Simulation summary

compound & space group & case & theory & remark & result & experiment \\
\hline
LaTe$_{3}$ & Cmcm & - & vdW-DF3-opt2 & - & theoretical bandgap 0.0 eV & band gap 0 eV (a metal, no gap) \\
O$_{2}$PoY$_{2}$ & C2/c & - & DFT-HSE06 & - & enthalpy of formation -3.0 eV/atom & - \\
−2% strained Rh$_{3}$Pd/Ru(0001) surface & - & - & VASP (RPBE) & - & d-band center relative to the Fermi level -1.90 eV; minimum site-exchange energy with the second layer 0.35 eV; signed deviation of OH from the scaling relation 0.02 eV; overpotential for oxygen electroreduction 1.16 V & - \\
F$_{6}$GeLi$_{2}$ & P-31m & - & DFT-HSE06 & - & theoretical direct band gap 9.00 eV & - \\
Ge$_{4}$Mg$_{2}$O$_{18}$TeZn$_{5}$ & P3 & - & DFT-PBEsol & - & atomic volume 10 Å^3/atom & - \\
Na$_{3}$O$_{12}$P$_{3}$Sc$_{2}$ & C2/c & - & DFT-r2SCAN & - & enthalpy of formation -2.9 eV/atom & - \\
(10-10) CGaMo$_{2}$ MAX phase surface & - & - & PET-MAD, on a structure that it relaxed and DFT didn't & - & MLIP adsorption energy E$_{ads}$ of C at the MLIP-relaxed geometry 2.02 eV & - \\
LaNi$_{2}$Th$_{2}$ & Cmmm & - & r2SCAN+rVV10 & - & enthalpy of formation -0.2 eV/atom & - \\
double perovskite O$_{6}$Pb$_{2}$SbSc & - & - & DFT-r2SCAN & - & magnetic moment per atom 0.0 Bohr magnetons per atom & - \\
(0001) Ga$_{3}$Pd$_{2}$ surface & P-3m1 & - & RPBE & - & H adsorption energy (RPBE) 0.19 eV & - \\
BeTi & Pm-3m & - & DFT-r2SCAN & - & atomic volume 13 Å^3/atom & - \\
K2NiF4-type F$_{4}$Rb$_{2}$Zn & I4/mmm & - & DFT-r2SCAN & - & crystal density 4.44 g cm⁻³; E$_{hull}$ (compound itself excluded from the hull) -12 meV/atom; E$_{coh}$ 3.78 eV/atom & - \\
Ba$_{3}$Ca$_{2}$LaSi$_{3}$ & P4/nmm & - & DFT-PBE & - & enthalpy of formation -0.4 eV/atom & - \\
Ba2IrGa & Pmmn & (001) surface & DFT-r2SCAN & - & work function φ 1.9 eV & - \\
Ca$_{2}$PbPt & P4/mmm & - & DFT-r2SCAN & - & crystal density 7.97 g cm⁻³; E$_{hull}$ (compound itself excluded from the hull) 23 meV/atom; E$_{coh}$ 3.97 eV/atom; Fermi-level density of states 0.34 per eV per atom & - \\
Pt$_{2}$TiY & Fm-3m & - & DFT-PBE & - & atomic volume 19 Å^3/atom & - \\
InOOH-type HO$_{2}$Sc & - & - & DD-r2SCANH & - & theoretical bandgap 7.6 eV & - \\
Ac2Cu2In & P4/mbm & - & DFT-r2SCAN & - & magnetic moment per atom 0.0 Bohr magnetons per atom & - \\
AlFO$_{4}$W & C2/c & - & DFT-r2SCAN & - & magnetic moment per atom 0.0 Bohr magnetons per atom & - \\
TiSnO4 & I41md & - & DFT-r2SCAN & - & enthalpy of formation -2.6 eV/atom & - \\
BrNTh & P4/nmm & - & DD-r2SCANH with spin-orbit coupling & - & excess of the smallest direct bandgap over the fundamental bandgap at the DD-r2SCANH level 0.08 eV & - \\
GaGeRu$_{2}$ & Fm-3m & - & DFT-r2SCAN & - & enthalpy of formation -0.3 eV/atom & - \\
STeTh & Pnma & face: (2 1 0) & r2SCAN+rVV10 & - & ⟨γ⟩_Wulff 0.83 J/m^2; flatness of the crystal's equilibrium form 1.01; elongation of the Wulff polyhedron 1.11; formation energy ΔE$_{f}$ for a 5 nm crystallite -1.800 eV/atom; A({210})/A$_{total}$ from the Wulff construction 8 % & - \\
(001) Ge$_{3}$SSb$_{2}$Ti$_{3}$ surface & P4/nmm & - & DFT-r2SCAN & - & work function φ 5.3 eV & - \\
SiC: 4H-SiC with 2 Al, 1 C and 1 N added, and 2 Si removed, in charge state −2, structure 21e48a & - & - & DFT-r2SCAN & - & energy relative to the initial configuration -4.77 eV & - \\
Si: the Si(001) surface with 1 C and 2 O added, structure 3de8dd & - & - & DFT-r2SCAN & - & energy relative to the initial configuration -2.05 eV & - \\
(001) As$_{6}$Co$_{4}$Cs$_{3}$W$_{2}$ surface & I4/mmm & - & DFT-r2SCAN & - & work function φ 1.5 eV & - \\
Si:Ga (N_Ga = 10^20 cm⁻³, T$_{growth}$ = 850 °C) & - & - & VASP (PBEsol with hybrid band edges) & - & log10 p (cm^-3) 20.00; log10(compensating charge concentration [cm^-3]) 16.92 & - \\
AlDy$_{2}$Ni$_{2}$ & Immm & - & DFT-r2SCAN & 4f moments left out & magnetic moment per atom 0.0 Bohr magnetons per atom & - \\
BBeCsN$_{2}$ & P1 & - & DFT-HSE06 & - & theoretical direct band gap 2.75 eV & - \\
YCu & Pm-3m & (211) surface & DFT-PBE & - & surface energy σ 1.2 J/m^2 & - \\
GePtTh & F-43m & - & r2SCAN+rVV10 & - & enthalpy of formation -1.0 eV/atom & - \\